trigonal Cd3Mg3S2Se4 (space group P3m1)
functional: hybrid DFT (HSE06)
computed minimum direct band gap: 2.289 eV

HfGeO4 (space group Cmmm), at 20 GPa
functional: hybrid DFT (HSE06)
computed minimum direct band gap: 3.753 eV

rhombohedral AuAlS2 (space group R-3m)
functional: HSE06+D3(BJ)
computed minimum direct band gap: 3.019 eV

rhombohedral CaMgPt2O6 (space group R3)
functional: hybrid DFT (HSE06)
computed minimum direct band gap: 2.514 eV

trigonal MgZn2O3 (space group P3m1)
functional: vdW-DF-C09
computed minimum direct band gap: 1.369 eV
experiment: MgZn2O3 (alloy, P63mc): band gap 3.99 eV (film, optical transmission)

trigonal ScAlN2 (space group P3m1)
functional: RS-DDH
computed minimum direct band gap: 4.597 eV

rhombohedral MgCdS2 (space group R3m), at 6 GPa
functional: hybrid DFT (HSE06)
computed minimum direct band gap: 3.224 eV

rhombohedral InGa3AlN5 (space group R3m), +1.6% (0001) biaxial strain
functional: DFT (LDA)
computed minimum direct band gap: 0.851 eV

tetragonal SiC (space group P4_2/mnm), uniaxial strain ∥ [100]: -3%, transverse dimensions constant
functional: DFT (PBEsol)
computed minimum direct band gap: 2.390 eV
experiment: unstrained SiC (cubic, F-43m): smallest direct gap 6.0 eV (300 K)

In2GaAlP4 (space group R3m)
functional: PBE0+SOC
computed minimum direct band gap: 2.422 eV

trigonal In2ZrF6 (space group P-3m1), -1.2% (0001) biaxial strain
functional: hybrid DFT (HSE06)
computed minimum direct band gap: 4.457 eV

tetragonal SiBr4 (space group I-42m)
functional: DD-RSH-CAM
computed minimum direct band gap: 7.873 eV

tetragonal AlB4N5 (space group I-4), +1.5% (001) biaxial strain
functional: GFN1-xTB (tight binding)
computed minimum direct band gap: 4.612 eV

tetragonal CdSc2Se4 (space group P-42m), with the lattice vectors of CdGa2Se4
functional: hybrid DFT (HSE06)
computed minimum direct band gap: 2.733 eV

trigonal Se (space group P3_121), ε_[0001] = +1%, uniaxial
functional: r²SCAN+rVV10
computed minimum direct band gap: 1.080 eV
experiment: unstrained Se (P3221): smallest direct gap 1.95 eV (at an unstated temperature)

trigonal Ba3HfZrTiO9 (space group P3m1), -1% (0001) biaxial strain
functional: M06-SX
computed minimum direct band gap: 4.886 eV

monoclinic AlScO3 (space group P2_1/m)
functional: DFT (PBEsol)
computed minimum direct band gap: 4.467 eV

Ruddlesden–Popper Sr3Ti2O7 (space group I4/mmm), +1.6% (001) biaxial strain
functional: hybrid DFT (HSE06)
computed minimum direct band gap: 3.677 eV

rhombohedral AcRhH6 (space group R-3m), (0001) plane strained biaxially by -3%, remaining dimensions unchanged
functional: hybrid DFT (HSE06)
computed minimum direct band gap: 3.200 eV
E(ε) − E(0): 10.32 meV/atom
average in-plane stress (σxx + σyy)/2 (tensile > 0): -5.887 GPa

monoclinic MgCdHgSe3 (space group Cm)
functional: DFT (r2SCAN)
computed minimum direct band gap: 1.048 eV

hexagonal CaPdO3 (space group P6_3mc)
functional: DSH
computed minimum direct band gap: 4.926 eV

stannite-type Cu2HgGeS4, +1% (110) biaxial strain
functional: PBE0
computed minimum direct band gap: 1.752 eV
experiment: unstrained Cu2HgGeS4 (high-temperature orthorhombic, Pmn21): band gap 1.6 eV

CsMgZn3As3 (space group Pmm2), on the lattice of CsCdZn3As3
functional: r²SCAN0
computed minimum direct band gap: 1.906 eV

rhombohedral SnHfO3 (space group R3m), -3% (0001) biaxial strain
functional: mBEEF
computed minimum direct band gap: 3.297 eV

Ag2ZnSnS4 (space group I-42m)
functional: RS-DDH
computed minimum direct band gap: 1.444 eV

tetragonal TlNbO3 (space group P4mm)
functional: hybrid DFT (HSE06)
computed minimum direct band gap: 3.614 eV

monoclinic W2AlGaS8 (space group Cm), shear strain of +2.25% between the [010] and [100] directions
functional: DFT (r2SCAN)
remark: doubtful: the gap is so narrow that the bands may be crossed or inverted
computed minimum direct band gap: 0.625 eV

trigonal KLiCdSe2 (space group P3m1), with the lattice vectors of KLiCdS2
functional: hybrid DFT (HSE06)
computed minimum direct band gap: 2.430 eV

tetragonal AlAsO4 (space group I-4)
functional: DD-r²SCANH
computed minimum direct band gap: 9.404 eV

CuAgZnSiS4 (space group I-4)
functional: hybrid DFT (HSE06)
computed minimum direct band gap: 2.407 eV
directionally averaged hole effective mass (harmonic mean): 0.558 m0

L-Mg2NF, at 10 GPa
functional: hybrid DFT (HSE06)
computed minimum direct band gap: 4.011 eV

tetragonal In4GaP4As (space group I-4m2)
functional: mTASK
computed minimum direct band gap: 1.623 eV